Simulation summary

[HSE06] rhombohedral NaIn4I5 (space group R-3m), biaxial ε_∥ = +1.2%, (0001) plane: lattice constant a = 4.935 Å, lattice constant c = 59.89 Å, density = 4.405 g/cm³, mean distance to the nearest neighbour = 3.459 Å, shortest distance from Na to its first shell of neighbours = 3.337 Å, longest distance from Na to its first shell of neighbours = 3.337 Å
[HSE06] monoclinic La2TaNbO8 (space group C2), biaxial ε_∥ = -1.6%, (100) plane: lattice constant a = 7.219 Å, lattice constant b = 11.30 Å, lattice constant c = 5.078 Å, density = 6.970 g/cm³, mean distance to the nearest neighbour = 1.974 Å, shortest distance from O to its first shell of neighbours = 1.839 Å
[r2SCAN] Ir4AgCu (space group Amm2), -1.2% uniaxial strain along [010]: lattice constant a = 4.503 Å, lattice constant b = 7.949 Å, lattice constant c = 4.770 Å, density = 18.29 g/cm³, mean distance to the nearest neighbour = 2.604 Å, shortest distance from Ag to its first shell of neighbours = 2.677 Å
[HSE06+D3] C27H20OSe2 (space group P-1): lattice constant a = 7.958 Å, lattice constant b = 10.84 Å, lattice constant c = 13.50 Å, density = 1.607 g/cm³, mean distance to the nearest neighbour = 1.177 Å [measured: a = 10.93, b = 13.673, c = 8.052 Å (single crystal, 298.2 K, single-crystal X-ray diffraction, on the paper's own axes)]
[PBEsol] cubic BaCuTiH6 (space group F-43m), +1% uniaxial strain parallel to [111]: lattice constant a = 7.552 Å, density = 3.929 g/cm³, mean distance to the nearest neighbour = 1.937 Å, shortest distance from H to its first shell of neighbours = 1.823 Å, longest distance from H to its first shell of neighbours = 1.956 Å, mean transverse strain = -0.503 %
[r2SCAN] YNi2B2 (space group Fddd): lattice constant a = 5.808 Å, lattice constant b = 9.067 Å, lattice constant c = 9.292 Å, density = 6.187 g/cm³, mean distance to the nearest neighbour = 2.109 Å, shortest distance from Y to its first shell of neighbours = 2.812 Å
[r2SCAN] tetragonal HfTiNi2Cu2In2 (space group P-4m2), P-4m2-type order, 67% pairs of dissimilar atoms: lattice constant a = 4.297 Å, lattice constant c = 6.657 Å, density = 9.463 g/cm³, mean distance to the nearest neighbour = 2.695 Å
[PBEsol] hexagonal YAuO2 (space group P63/mmc): lattice constant a = 3.533 Å, lattice constant c = 11.96 Å, density = 8.163 g/cm³, mean distance to the nearest neighbour = 2.071 Å, shortest distance from Au to its first shell of neighbours = 2.006 Å, longest distance from Au to its first shell of neighbours = 2.006 Å